Calculations on BaLaGaHfO6 (space group No. 82) with r²SCAN yield a formation energy of -3.25 eV/atom.

Calculations on CaNi2RhB2 (space group No. 191) with r²SCAN yield a volume of 11.6 Å³/atom.

Calculations on Ba2ZrP2Cl2 (space group No. 166) (spin polarisation off) with GGA-PBE yield a formation energy of -1.65 eV/atom.

Calculations on stannite Cu2HgSnSe4 (space group No. 121) with r²SCAN+rVV10 yield a density of 6.51 g/cm³, an energy above competing phases of 6 meV/atom and a cohesive energy of 3.23 eV/atom. In experiments on Cu2HgSnSe4 (I-42m), the density is 6.47 g/cm³ (tetragonal, experimental density).

With HSE, we obtain for TaBr2F2 (space group No. 7) a computed least direct gap of 1.94 eV.

With r²SCAN, we obtain for PtGeF6 (space group No. 148) a net magnetic moment of 0.00 μB/atom.

Calculations on LuRu3C (space group Pm-3m) with r²SCAN yield a density of 11.76 g/cm³, an energy above competing phases of -35 meV/atom, a cohesive energy of 6.45 eV/atom and a states at Fermi level of 0.46 per eV per atom.

With r²SCANh, we obtain for Ba2SiS4 (space group Pnma) a volume of 26.5 Å³/atom.

Calculations on Li3CrCl6 (space group No. 12) with r²SCAN+rVV10 yield a density of 2.48 g/cm³, an energy above competing phases of 38 meV/atom and a cohesive energy of 3.52 eV/atom.

With r²SCAN, we obtain for FeMo(SO4)3 (space group No. 148) a volume of 13.4 Å³/atom.

Calculations on Ca2Y2BeN4 (space group No. 139) with HSE yield a computed band gap of 1.26 eV.

With G0W0 with spin-orbit coupling, we obtain for Cs2Li2Hg3S5 (space group No. 8) a computed band gap of 2.15 eV.

Calculations on RbAgNiF6 (space group F-43m) with r²SCAN+U yield a formation energy of -2.00 eV/atom.

Calculations on UCu2Ge2 (space group No. 139) with GGA-PBE yield a largest atomic moment of 2.26 μB, a magnetisation of 0.36 T, a size of the spin polarisation at Fermi level of 82 % and a lead of parallel spins over the best other order of 2 meV per magnetic atom. Experiment gives it an ordered moment of 1.6 μB (ThCr2Si2 type, for U) and a saturation moment per atom of 0.348 μB (single crystal, 2 K, SQUID magnetometry).

With PBEsol+DMFT at 600 K, we obtain for Pb2CrWO6 (space group No. 107) (double counting: following, kelvin: 600) a magnetic ions' share of the states at the poorer edge of the gap by DMFT, taken as 0 if there is no gap or a wide band sets it of 0.0 %.

Calculations on Li4Mn2N2S (space group No. 139) with r²SCAN+rVV10 yield a density of 3.18 g/cm³, an energy above competing phases of 86 meV/atom and a cohesive energy of 3.73 eV/atom.